Computed values

r²SCAN run on Sc3Ni2Zn (P4/mmm), -1.2% biaxial strain in the (100) plane (remark: without LO-TO splitting) finished: ω_max(Γ) = 279 1/cm
PBEsol run on rhombohedral B5Al2P4As3 (No. 160) (remark: without LO-TO splitting) finished: ω_max(Γ) = 763 1/cm
r²SCAN run on rutile MoO2 (P42/mnm) (remark: doubtful: the cells may be in different spin or electronic states, so their differences needn't come from the stated change; without LO-TO splitting) finished: ω_max(Γ) = 605 1/cm [experiment: MoO2 (monoclinic, P21/c): highest zone-centre phonon 740 cm⁻¹ (film, Raman spectroscopy)]
CHGNet 0.3.0 (machine-learned potential) run on rhombohedral HgIn4Sb4S (No. 160), +2% axial strain in the [1-100] direction (remark: without LO-TO splitting) finished: ω_max(Γ) = 209 1/cm
PET-MAD-S 1.6 (machine-learned potential) run on rock-salt stannous telluride (No. 225), -2.25% axial strain in the [001] direction (remark: without LO-TO splitting) finished: ω_max(Γ) = 45 1/cm [experiment: unstrained SnTe (rock salt, Fm-3m): zone-centre TO phonon 3.2 meV, or 25.8 cm⁻¹ (4 K)]
PBEsol run on cubic MnFe2Sn (No. 225) (remark: not the ground state; without LO-TO splitting) finished: ω_max(Γ) = 261 1/cm
HSE06 run on hexagonal CaTiB4 (No. 191) (remark: without LO-TO splitting) finished: ω_max(Γ) = 837 1/cm
r2SCAN+D3(BJ) run on trigonal ZrTi2Se6 (No. 164), -2.4% axial strain in the [1-100] direction (remark: without LO-TO splitting) finished: ω_max(Γ) = 307 1/cm
r2SCAN+D3(BJ) run on tetragonal Nb3Te2 (No. 139), -2% (001) biaxial strain (remark: without LO-TO splitting) finished: ω_max(Γ) = 269 1/cm
HSE06 run on tetragonal lithium zinc orthophosphate (No. 82) (remark: without LO-TO splitting) finished: ω_max(Γ) = 1042 1/cm
HSE06 run on MnCo (Pm-3m), +3.6% biaxial strain in the (110) plane, other dimensions held (remark: doubtful; without LO-TO splitting) finished: ω_max(Γ) = 232 1/cm
PBEsol run on TiCr5 (C2/m) (remark: without LO-TO splitting) finished: ω_max(Γ) = 361 1/cm
PBEsol run on monoclinic Na2CdSiSe2Te2 (No. 5), at the lattice parameters of Ag2CdSiSe2Te2 (remark: without LO-TO splitting) finished: ω_max(Γ) = 435 1/cm
PBEsol run on rhombohedral Al4P3N (No. 160) (remark: without LO-TO splitting) finished: ω_max(Γ) = 678 1/cm
PBEsol run on anatase (titanium(IV) oxide), +1.6% axial strain in the [001] direction (remark: without LO-TO splitting) finished: ω_max(Γ) = 625 1/cm [experiment: unstrained TiO2 (anatase, I41/amd): highest zone-centre phonon 639 cm⁻¹ (powder, Raman)]
HSE06 run on Nb4N5 (I4/m), +1.5% uniaxial strain along [100] (remark: without LO-TO splitting) finished: ω_max(Γ) = 677 1/cm
HSE06 run on orthorhombic Zr2Co2Au (No. 71) (remark: doubtful: it relaxed to a cell whose proportions differ from the given one's by over 8%; without LO-TO splitting) finished: ω_max(Γ) = 313 1/cm
r²SCAN run on rhombohedral MgCdZn3S5 (No. 160), +1% (0001) biaxial strain (remark: without LO-TO splitting) finished: ω_max(Γ) = 392 1/cm
HSE06 run on BaMgGa3 (I-4m2) (remark: without LO-TO splitting) finished: ω_max(Γ) = 228 1/cm
SevenNet-l3i5 (machine-learned potential) run on BaLiN (I4mm) (remark: without LO-TO splitting) finished: ω_max(Γ) = 546 1/cm
PBEsol run on Sc2ZnSb (Amm2) (remark: without LO-TO splitting) finished: ω_max(Γ) = 238 1/cm
PET-OMat-S (machine-learned potential) run on tetragonal Zn2ScSn (No. 123) (remark: without LO-TO splitting) finished: ω_max(Γ) = 246 1/cm
SevenNet-l3i5 (machine-learned potential) run on rhombohedral Nb2V3Fe (No. 166) (remark: without LO-TO splitting) finished: ω_max(Γ) = 358 1/cm
PBEsol run on CdLa2VO6 (R-3), on the lattice of MgLa2VO6 (remark: without LO-TO splitting) finished: ω_max(Γ) = 793 1/cm
r²SCAN run on rhombohedral BeCd2ZnS4 (No. 160) (remark: without LO-TO splitting) finished: ω_max(Γ) = 608 1/cm
PBEsol run on CdZn3Se3Te (P3m1) (remark: without LO-TO splitting) finished: ω_max(Γ) = 222 1/cm
MACE-MPA-0 (machine-learned potential) run on hexagonal YZr2B6 (No. 191) (remark: without LO-TO splitting) finished: ω_max(Γ) = 737 1/cm
r²SCAN run on cubic Ba2AuP (No. 225), +0.75% (111) biaxial strain (remark: without LO-TO splitting) finished: ω_max(Γ) = 144 1/cm
WC run on tetragonal Ba2Ca2P2O (No. 139) (remark: without LO-TO splitting) finished: ω_max(Γ) = 376 1/cm
PET-OMat-S (machine-learned potential) run on FeSi-type RuGe, -1% axial strain in the [111] direction (remark: without LO-TO splitting) finished: ω_max(Γ) = 292 1/cm
r²SCAN run on rhombohedral CoNi2Ag (No. 166) (remark: without LO-TO splitting) finished: ω_max(Γ) = 287 1/cm
PBEsol run on tetragonal BaCu2S2 (No. 141), -2% (001) biaxial strain (remark: without LO-TO splitting) finished: ω_max(Γ) = 402 1/cm